How well do first-principles methods describe K4RuN6O12 (R-3)?

Lattice constant a: measured: 7.567 Å (diffraction) | calculated: r2SCAN 7.411 Å
Volume: measured: 15.96 Å³/atom (diffraction) | calculated: r2SCAN 15.36 Å³/atom
Lattice constant c: measured: 22.206 Å (diffraction) | calculated: r2SCAN 22.3 Å